{"compound": "spinel Cr₂S₄Zn", "method": "r2SCAN+D3", "remark": "D3 may have made this false; without LO-TO splitting", "highest zone-center phonon frequency [cm⁻¹]": 393}
{"compound": "trigonal Br₉Rb₃Sb₂", "space_group": "P3̄m1", "method": "optB88-vdW", "lattice constant a [Å]": 7.774, "lattice constant c [Å]": 9.661, "experiment": "a = 7.939, c = 9.718 Å (diffraction)"}